Simulation summary

compound; space group; system; functional; remark; result; experiment
hcp platinum; P6₃/mmc; -; DFT (r2SCAN); -; "electronic density of states near the Fermi level (within about 0.2 eV) 1.705 states/eV per atom; average electron speed at the Fermi level 4.114 10⁵ m/s"; -
monoclinic WTi₃O₈; P2/m; shear strain of +0.75% between the [010] and [001] directions; DFT-PBEsol; -; calculated electronic band gap 0.0 eV; -
Co2PdNi3; P3m1; -4.5% biaxial strain in the (0001) plane; revTPSS; -; "electronic density of states near the Fermi level (within about 0.2 eV) 1.041 states/eV per atom; spin polarisation in the vicinity of the Fermi level -69.77 %; maximum atom-resolved spin moment 1.746 μB"; -
rhombohedral V₂O₅ (vanadium(V) oxide); R3̄m; -; PET-OMat-S (machine-learned potential); -; mean atomic volume 18 A^3/atom; V2O5 (Pmmn): volume = 12.91 Å³/atom (diffraction)
hexagonal W₂TaReS₈; P6̄m2; +1% uniaxial strain parallel to [112̄0]; r²SCAN+D3(BJ); -; mean atomic volume 18 A^3/atom; -
orthorhombic CdZn₃S₂Se₂; Cmm2; +2.4% (100) biaxial strain; DFT-PBEsol; -; "orientationally averaged effective hole mass (harmonic average) 0.263 m0; strain energy per atom 8.814 meV/atom; average in-plane normal stress (+ tensile, − compressive) 2.770 GPa"; -
trigonal MoSSe; P3m1; -; PBE+D3(BJ); -; formation enthalpy -0.8 eV atom⁻¹; -
orthorhombic InB₃N₄; Pmm2; -; PBE+D3(BJ); -; mean atomic volume 11 A^3/atom; -
orthorhombic LuNbO₄ (lutetium niobate); Cmmm; at 1.5 gigapascals; DFT-PBEsol; -; mean atomic volume 12 A^3/atom; -
hexagonal GeS (germanium monosulfide); P6₃/mmc; -; WC; doubtful: it includes the strain energy of another functional's geometry; energy relative to the rock-salt phase 98.39 meV/atom; -
Ge3Si; R-3m; +1% biaxial strain in the (0001) plane; Tersoff (force field); -; mean atomic volume 22 A^3/atom; -
germanium-III; -; -; Tersoff (force field); -; "arithmetic mean of the Voigt and Reuss shear moduli 22.03 GPa; VRH-averaged elastic modulus E 54.13 GPa; C11 87.90 GPa; C12 36.91 GPa; C13 16.67 GPa; C33 31.51 GPa"; "Ge (Fd-3m): Young's modulus = 138 GPa; Ge (diamond cubic, Fd-3m): shear modulus = 52 GPa (300 K, square root of c44(c11-c12)/2 from single-crystal constants)"